Ba5Ta2O9Cl2 (P63/mmc): theory against experiment

Volume
- calculated, r2SCAN: 21.37 Å³/atom
- lab: 21.32 Å³/atom (150 K, diffraction)